Computed values

## TaCrGe (space group P-62m)
GGA-PBEsol results
formation energy from the elements: -0.29 eV/atom

## Zn2TeS (space group Pna21)
r²SCANh results
formation energy from the elements: -0.79 eV/atom

## monoclinic AlV7O16 (space group C2/c)
r²SCAN+U results
formation energy from the elements: -2.53 eV/atom

## monoclinic NaCa3Gd4Ti3Ta4NbO28 (space group P2/m)
r²SCAN results
formation energy from the elements: -3.39 eV/atom

## tetragonal V7Fe17Ga4Al4 (space group I4mm)
r²SCAN results
formation energy from the elements: -0.15 eV/atom

## hexagonal barium diselenide (space group P6_3/mmc)
optB86b-vdW results
formation energy from the elements: -1.25 eV/atom

## orthorhombic ScPt2Ge (space group Cmcm)
GGA-PBEsol results
formation energy from the elements: -1.01 eV/atom

## trigonal ScNb2CN2 (space group P-3m1)
r²SCAN results
formation energy from the elements: -1.40 eV/atom

## MgSb(BF4)2F3 (space group R3)
r²SCAN+rVV10 results
formation energy from the elements: -3.09 eV/atom

## tetragonal AlGe2As (space group I-42d)
HSE results
formation energy from the elements: -0.02 eV/atom

## Sr2Nb2O7 (space group Cmc21)
r²SCAN results
formation energy from the elements: -3.20 eV/atom

## Heusler Co2MnSi (space group Fm-3m)
r²SCAN results
formation energy from the elements: -0.48 eV/atom
observed: formation enthalpy = -169.6 kJ/mol (powder, 298 K, high-temperature direct synthesis calorimetry)

## SrSc2S4 (space group Pnma)
HSE results
formation energy from the elements: -2.24 eV/atom

## tetragonal CuZnAuSiTe4 (space group I-4)
HSE06+D3 results
formation energy from the elements: -0.16 eV/atom

## rhombohedral PbBi2Se4 (space group R-3m)
r²SCAN+rVV10 results
formation energy from the elements: -0.50 eV/atom

## monoclinic RbMn4O8 (space group P2/m)
r²SCAN results
formation energy from the elements: -2.08 eV/atom